{"compound": "GaScYN₃", "space_group": "Imm2, orthorhombic", "system": "under 7.5 GPa", "method": "HSE06", "calculated minimum direct band gap [eV]": 2.732}
{"compound": "BaSBr", "space_group": "C2/m, monoclinic", "method": "DD-RSH-CAM", "calculated minimum direct band gap [eV]": 4.017}
{"compound": "In₃Ru", "space_group": "P4₂/mnm, tetragonal", "system": "(110) in-plane biaxial strain of +1.5%", "method": "HSE06", "calculated minimum direct band gap [eV]": 0.990, "energy difference ΔE with respect to the unstrained lattice [meV atom⁻¹]": 4.970, "mean in-plane normal stress in the tension-positive convention [GPa]": 2.646}
{"compound": "AgCN", "space_group": "R3m, rhombohedral", "system": "(112̄0) in-plane biaxial strain of +1%", "method": "evGW0@r2SCAN", "calculated minimum direct band gap [eV]": 6.663}
{"compound": "Pb5Hf3Ti2O15", "space_group": "R3m", "system": "at 15 GPa", "method": "HSE06", "calculated minimum direct band gap [eV]": 3.751}
{"compound": "Ti₂BiNaO₆", "space_group": "C2/m, monoclinic", "measured": "Bi0.5Na0.5TiO3 (rhombohedral perovskite, R3c): band gap 3.07 eV (powder, UV-vis absorption)", "method": "HSE06", "calculated minimum direct band gap [eV]": 4.223, "directional harmonic mean hole mass ⟨1/mh*⟩⁻¹ [mₑ]": 1.173}
{"compound": "C₈H₂₀Cu₂I₂N₄S₄", "space_group": "P1̄, triclinic", "system": "under 2 GPa", "method": "mBEEF", "calculated minimum direct band gap [eV]": 2.243}
{"compound": "M'-TaYO₄", "system": "sheared by +1.2% between the [100] and [010] axes", "measured": "unstrained TaYO4 (C2/c): optical gap 5.0 eV (single crystal, absorption edge from Tauc plots of polarized transmittance)", "method": "r²SCAN", "calculated minimum direct band gap [eV]": 4.966}
{"compound": "PbSr₃H₂", "space_group": "Cmcm, orthorhombic", "method": "HISS", "calculated minimum direct band gap [eV]": 0.627, "directional harmonic mean hole mass ⟨1/mh*⟩⁻¹ [mₑ]": 0.438, "VRH shear modulus G [GPa]": 20.20, "VRH-averaged elastic modulus E [GPa]": 49.05, "isotropic Poisson ratio (VRH)": 0.214, "polycrystalline longitudinal sound velocity [km/s]": 3.416}
{"compound": "C₆H₆S₆", "space_group": "P2₁/c, monoclinic", "system": "under uniaxial strain of +2.4% in the [010] direction, other dimensions fixed", "method": "vdW-DF3-opt1", "remark": "doubtful: a control may not isolate what it is meant to, or may not be quite as described", "calculated minimum direct band gap [eV]": 2.345}
{"compound": "Na2InBiBr6", "space_group": "R3", "method": "DD-RSH-CAM", "calculated minimum direct band gap [eV]": 3.247}
{"compound": "ordered Cd₀.₅Hg₀.₅S", "space_group": "P2₁/m, monoclinic", "method": "HSEsol", "calculated minimum direct band gap [eV]": 1.374, "directional harmonic mean hole mass ⟨1/mh*⟩⁻¹ [mₑ]": 0.353}